Calculated properties

Calculations on SnSi2C3 in P3m1 with LDA (remark: doubtful: it includes the strain energy of another functional's geometry) yield an energy of formation of 0.61 eV per atom.
With OFR2, we obtain for MnAl₆Ge₂ in P6̄2m, hexagonal an energy of formation of -0.04 eV per atom.
With SG4, we obtain for Ag₄PtCu₃ in C2/m, monoclinic (remark: doubtful: it includes the strain energy of another functional's geometry) an energy of formation of 0.07 eV per atom.
With r2SCAN, we obtain for BaSrMnSbO6 in F-43m an energy of formation of -2.51 eV per atom.
Calculations on NiPt5Zn4 in P4/mmm with HSE06 (remark: doubtful) yield an energy of formation of -0.65 eV per atom.
Calculations on CdSn₂Se₂Te in Fmmm, orthorhombic with PET-OMat-S (machine-learned potential) yield an energy of formation of -0.39 eV per atom.
With PBEsol, we obtain for Al₄N₂AsSb in P4̄m2, tetragonal an energy of formation of -0.48 eV per atom.
Calculations on NaAs₃O₄Br₂ in Amm2, orthorhombic with PBEsol+D3(BJ) yield an energy of formation of -1.19 eV per atom.
With r2SCAN-L, we obtain for Mg₂TaSe₃ in P3̄m1, trigonal an energy of formation of -0.79 eV per atom.
With PET-OMAD-S (machine-learned potential), we obtain for In₈Sn₃ in C2/m, monoclinic an energy of formation of 0.00 eV per atom.
With RPA@r2SCAN, we obtain for Ti₂IrRh₅ in I4/mmm, tetragonal an energy of formation of -0.66 eV per atom.
Experimentally, CeNi (Cmcm) has a formation enthalpy of -60.6 kJ/mol (powder, high-temperature direct synthesis calorimetry). Calculations on CeNi in R3̄m, rhombohedral with RPA@r2SCAN (remark: doubtful: it includes the strain energy of another functional's geometry) yield an energy of formation of 0.05 eV per atom.
With r2SCAN, we obtain for MnRuP in P-62m (remark: not the ground state) an energy of formation of -0.67 eV per atom.
With r2SCAN, we obtain for Ca4Cu8GaGeAs6 in I-42m an energy of formation of -0.57 eV per atom.
Calculations on Pd₂GeS₆ in C2/m, monoclinic with LDA (remark: doubtful: it includes the strain energy of another functional's geometry) yield an energy of formation of -0.46 eV per atom.
Calculations on Ba₂PdTe in R3̄m, rhombohedral with HSE06 yield an energy of formation of -1.26 eV per atom.
With SevenNet-l3i5 (machine-learned potential), we obtain for TiPt in R3̄m, rhombohedral an energy of formation of -0.67 eV per atom.
With r2SCAN, we obtain for Y₄Ir₇Pb₆ in Im3̄m, cubic an energy of formation of -0.43 eV per atom.
Calculations on VNb2Pt2S10 in P-3m1 with LDA (remark: doubtful: it includes the strain energy of another functional's geometry) yield an energy of formation of -0.91 eV per atom.
Calculations on RbHfBr3 in P63/mmc with SevenNet-0 (machine-learned potential) yield an energy of formation of -1.38 eV per atom.
With HSE06, we obtain for UPd₂Sn₃ in P6/mmm, hexagonal (remark: not the ground state; doubtful: it includes the strain energy of another functional's geometry) an energy of formation of -0.43 eV per atom.
Calculations on Hf₄SnS₅Se₅ in P3m1, trigonal with r2SCAN+D3(BJ) yield an energy of formation of -1.48 eV per atom.
With TM, we obtain for Ti5S4Se6 in Cm (Cm order with 50% unlike pairs) (remark: doubtful: it includes the strain energy of another functional's geometry) an energy of formation of -1.27 eV per atom.
Calculations on NbMoIr₆ in P6̄m2, hexagonal with PET-OMAD-S (machine-learned potential) yield an energy of formation of -0.49 eV per atom.
Calculations on Ag4InGaAl2S8 in Amm2 with r2SCAN yield an energy of formation of -0.73 eV per atom.
With PET-OMAD-S (machine-learned potential), we obtain for Pb₂Bi₂S₅ in P3m1, trigonal (P3m1 atomic arrangement with 36% mixed pairs) (remark: doubtful: it includes the strain energy of another functional's geometry) an energy of formation of -0.43 eV per atom.
With r2SCAN+D3(BJ), we obtain for C₂N₂Se₃ in Pnma, orthorhombic an energy of formation of 0.45 eV per atom.
Calculations on Nb4Pt3Rh in Pmmm with r2SCAN yield an energy of formation of -0.67 eV per atom.
Calculations on Ca₂LuSbO₆ in C2/m, monoclinic with r2SCAN yield an energy of formation of -2.97 eV per atom.
With rev-vdW-DF2, we obtain for Hf₄Mo in C2/m, monoclinic (remark: doubtful: it includes the strain energy of another functional's geometry) an energy of formation of 0.03 eV per atom.
With AM05, we obtain for KSbSe₂ in P4/mbm, tetragonal (remark: doubtful: it includes the strain energy of another functional's geometry) an energy of formation of -0.44 eV per atom.
With PET-OMat-S (machine-learned potential), we obtain for ScPtCuGa in F-43m an energy of formation of -0.69 eV per atom.